Simulation summary

crystal & space group & system & theory & remark & result & expt. \\
\hline
SrAu$_4$ZnIn & - & (100) slab, thickness ≈ 7 Å, Cu substituted for the outermost Au & r2SCAN & doubtful & DOS within ~0.2 eV of E$_F$ 0.327 states/eV per atom & - \\
(110) IrInO$_4$ surface & #109 & d$_{slab}$ = 4.6 Å & optB88-vdW & - & conduction band minimum below the vacuum level 6.31 eV & - \\
(100) Ni$_2$SnSb surface & #59 & d$_{slab}$ = 11.9 Å & SevenNet-0 (machine-learned potential) & - & surface formation energy 0.96 J/m^2 & - \\
La$_2$Pt$_2$Ge$_3$ & #11 & gallium substitutional on germanium (GaGe) (3-fold site), on 1 of 12 sublattice sites & r2SCAN & - & energy of substitution 0.07 eV & - \\
Ga$_2$SSe$_2$ & #8 & - & PBEsol & - & bulk modulus 34 GPa & - \\
(10-11) Ir$_3$Co$_2$ surface & #166 & d$_{slab}$ = 6.9 Å & PBEsol+DMFT & - & largest lasting magnetic moment of any d shell in the paramagnetic regime 1.214 Bohr magnetons; largest unscreened (instantaneous) d-shell local moment 1.774 Bohr magnetons; m*/m$_{band}$ 2.070 & - \\
β-arsenic tritelluride & - & indium substitutional on tellurium (InTe) (3-fold site), on 1 of 21 sublattice sites & HSE06+D3(BJ) & - & theoretical E$_{LUMO}$ − E$_{HOMO}$ 0.000 eV; theoretical maximum bandgap in the neighbourhood of the Fermi energy 0.377 eV & undoped As2Te3 (amorphous): optical gap = 0.87 eV \\
(100) LaIrAuAl$_5$ surface & #44 & d$_{slab}$ = 10.3 Å & BLYP & - & DOS within ~0.2 eV of E$_F$ 0.461 states/eV per atom & - \\
YSc$_2$O$_4$ & #63 & nitrogen substitutional on oxygen (NO) (next to 2 Sc and 2 Y), on 1 of 24 sublattice sites & PBEsol & - & DOS within ~0.4 eV of E$_F$ 0.176 states/eV per atom & - \\
ilmenite-type calcium tin oxide & - & phosphorus substitutional on oxygen (PO), on 1 of 24 sublattice sites & GW (G0W0@HSE06) & - & theoretical maximum bandgap in the neighbourhood of the Fermi energy 2.636 eV; theoretical E$_{LUMO}$ − E$_{HOMO}$ 2.636 eV & undoped CaSnO3 (R-3): band gap = 4.4 eV (powder, optical absorption) \\
(110) Ru$_4$PdSi$_5$ surface & #123 & d$_{slab}$ = 4.1 Å & optB88-vdW & doubtful & DOS within ~0.2 eV of E$_F$ 0.561 states/eV per atom & - \\
RuAl$_6$ & #63 & iron substitutional on ruthenium (FeRu), on 1 of 4 sublattice sites & PBEsol & - & DOS within ~0.4 eV of E$_F$ 0.295 states/eV per atom & - \\
(100) HgZn$_4$STe$_4$ surface & #44 & d$_{slab}$ = 6.4 Å & MACE-MPA-0 (machine-learned potential) & - & surface formation energy 0.20 J/m^2 & - \\
Ag$_2$Sb$_2$Se$_5$S & #8 & - & PET-OMat-S (machine-learned potential) & - & transverse elastic wave velocity in the polycrystal 1.376 km/s; Debye characteristic temperature from elastic data 151.6 K & - \\
Nb$_5$Fe$_4$Si$_4$ & #87 & neutral niobium-on-iron antisite (NbFe), pure-element reservoirs, 26-atom supercell & TM & doubtful: it includes the strain energy of another functional's geometry & formation energy E$_f$ 0.96 eV & - \\
Pd2Ni6N & Fm-3m & (111) surface, 4.2 Å film & PBEsol & - & surface formation energy 2.03 J/m^2 & - \\
SrCdAsI & #166 & - & r2SCAN & - & harmonic mean of the directional hole effective masses 0.336 m₀ & - \\
Ti$_4$GaC$_2$S & #187 & - & r2SCAN & - & DOS within ~0.2 eV of E$_F$ 0.275 states/eV per atom & - \\
Y3MnAl3Si2 & P-62m & (10-10) surface, 17.7 Å film & HSE03 & not the ground state & net spin moment 0.36 μB/atom & - \\
Sr$_2$AlGaP$_4$O$_{16}$ & #12 & - & SevenNet-0 (machine-learned potential) & - & highest Gamma-point phonon wavenumber of the calculated cell 981.2 cm-1; energy relative to the composition-weighted average of SrGaP$_2$O$_8$ and SrAlP$_2$O$_8$ in their C2/m forms 0.779 meV per atom & - \\
Li4Ti5O12 & C2/c & - & r²SCAN+D3(BJ) & - & theoretical maximum bandgap in the neighbourhood of the Fermi energy 3.198 eV; theoretical E$_{LUMO}$ − E$_{HOMO}$ 3.198 eV & Li4Ti5O12 (alloy, Fd-3m): band gap = 3.14 eV (film, 295 K, spectroscopic ellipsometry) \\
Mg$_3$SnSSe$_3$ & #8 & - & MN15 & - & lowest photon energy hν with α ≥ 10 μm⁻¹ 4.099 eV; reflectivity R(λ = 589 nm) 20.95 %; n(589 nm) 2.688; optical extinction coefficient at a wavelength of 589 nm 0.000; n(193 nm) 3.051; optical extinction coefficient at a wavelength of 193 nm 2.051 & - \\
Sr$_5$Ge$_2$Si & #140 & lead substitutional on silicon (PbSi), on 1 of 4 sublattice sites & r²SCAN+SOC & - & DOS within ~0.4 eV of E$_F$ 0.428 states/eV per atom & - \\
SmSF & #129 & neutral samarium-site vacancy (VSm), cell size N$_{atoms}$ = 24 & r2SCAN & - & DOS within ~0.4 eV of E$_F$ 0.820 states/eV per atom; DOS spin polarization near E$_F$ 70.33 %; total spin moment per cell 32.16 Bohr magnetons; largest atomic spin magnetic moment 4.947 Bohr magnetons & - \\
(010) Rb$_2$AgTaS$_4$ surface & #70 & d$_{slab}$ = 10.1 Å & HSEsol & - & theoretical direct gap E$_g$,dir 2.708 eV & - \\
marcasite-type ruthenium dinitride & - & carbon substitutional on nitrogen (CN), with 6.25% carbon & HSE06 & doubtful: this method may have relaxed the cell to another structure than the given one & DOS within ~0.4 eV of E$_F$ 0.192 states/eV per atom & - \\
Ti$_2$Ru$_3$Ir$_3$Al$_4$ & #44 & neutral ruthenium-site vacancy (VRu) (site 2 of 3), pure-element reservoirs, 24-atom supercell & BEEF-vdW & - & formation energy E$_f$ 2.31 eV & - \\
Mo2SeTe3 & Cm & - & r²SCAN+rVV10 & - & V/N 24.5 A^3/atom & - \\
BeHgS2 & P-4m2 & B substituting for Be, 1 in 8 & HSE06 & - & theoretical maximum bandgap in the neighbourhood of the Fermi energy 1.821 eV; theoretical E$_{LUMO}$ − E$_{HOMO}$ 0.000 eV & - \\
Y$_3$Cu$_2$In$_3$ & #157 & neutral copper-on-indium antisite (CuIn), cell size N$_{atoms}$ = 24 & r2SCAN & - & DOS within ~0.4 eV of E$_F$ 0.613 states/eV per atom & - \\
ordered Ba$_5$As$_{1.5}$P$_{1.5}$ & #38 & - & PBEsol & - & V/N 35.4 A^3/atom & - \\
BaBi$_2$O$_6$ & #162 & selenium substitutional on oxygen (SeO), on 1 of 18 sublattice sites & DD-r²SCANH & - & theoretical maximum bandgap in the neighbourhood of the Fermi energy 2.542 eV; theoretical E$_{LUMO}$ − E$_{HOMO}$ 2.542 eV & undoped BaBi2O6 (PbSb2O6 type, P-31m): band gap = 1.93 eV \\